DFT results

[HSE06] monoclinic YBaKSi2O7 [P21/c], hydrogen interstitial defect: transition level above valence band (+1/-1) = 4.06 eV, transition level below conduction band (+1/-1) = 2.43 eV
[r²SCAN] cubic NbTiBa2O6 [Fm-3m], (100)-oriented surface, a half-occupied layer of Ba2O2 termination above TiNbO4: surface energy = 1.45 J/m²
[r2SCAN+rVV10] InGaAsP [R3m], (11-20) surface, ending in InGaAsP over InGaAsP: outer atoms move out from slab middle (In) = -0.28 Å, outer atoms move out from slab middle (Ga) = -0.60 Å, outer atoms move out from slab middle (As) = 0.50 Å, outer atoms move out from slab middle (P) = -0.09 Å
[r²SCAN] hexagonal CuGd3SiS7 [P63], (11-20)-oriented surface, Gd termination above GdS, from the bulk band edges: ionization potential = 4.47 eV
[r²SCAN] monoclinic Ti11Se4 [C2/m], (001)-oriented surface, Se termination above Ti and, on the other side, 2 Ti termination above Se: mean surface energy = 1.25 J/m², mean tensile surface stress averaged over directions = 0.0 N/m
[r²SCAN] Zr3IrS [Cmcm], (100) surface, ending in Zr3IrS over Zr3IrS: work function = 3.42 eV
[r2SCAN with HSE06 band edges] tetragonal AlInP2 [P-4m2], phosphorus antisite on the aluminum site: emission width at 300 K (hole capture at charge 0) = 0.30 eV
[HSE06] monoclinic LSO [P21/c], (001)-oriented surface, O termination above a half-occupied layer of Lu2Si2O2, O, O and O, from the bulk band edges: electron affinity = 2.55 eV
[RPA+ on r2SCAN's orbitals] α-quartz silica, interstitial vanadium diffusion, doubly positive, unpaired electrons: 3 (remark: this method missed its lab check): migration barrier (along [0 0 1]) = 0.43 eV
[r2SCAN+rVV10] alpha-MoO3 [Pnma]: calculated least direct gap = 3.19 eV [measured: MoO3 (orthorhombic alpha-MoO3, Pnma): smallest direct gap = 3.2 eV (nanostructure, diffuse reflectance spectroscopy)]
[r2SCAN with HSE06 band edges] orthorhombic AlNaSiO4 [Pca21], substitutional fluorine on the oxygen site, Wyckoff position 4a at (-0.01, 0.62, 0.71), chemical potentials most favourable to the defect (remark: further charges may be stable): formation energy with Fermi level in mid gap = 0.60 eV
[HSE06] orthorhombic Ga4LaNaS8 [Fddd], substitutional zirconium on the lanthanum site, on the 8a site, fractional coordinates 0.12, 0.12, 0.12: transition level above valence band (+1/0) = 2.00 eV, transition level below conduction band (+1/0) = 1.22 eV
[r2SCAN with HSE06 band edges] Zn3BeSe4 [P-43m], Zn vacancy (remark: further charges may be stable): emission width at 300 K (electron capture at charge -1) = 0.35 eV
[HSE06] trigonal Al3Sr3Ge2SbO14 [P321], vacancy on the strontium sublattice (remark: further charges may be stable): transition level above valence band (0/-2) = 1.44 eV, transition level below conduction band (0/-2) = 4.03 eV
[r2SCAN with HSE06 band edges] cubic yttrium carbonate [I213], interstitial yttrium, Δμ at the growth limit of lowest defect ΔH_f (remark: further charges may be stable): formation energy with Fermi level in mid gap = 4.27 eV
[r2SCAN+rVV10] wurtzite copper(I) iodide, (10-10)-oriented surface, CuI termination above CuI, from the bulk band edges: electron affinity = 3.10 eV [measured: CuI (F-43m): electron affinity = 3 eV]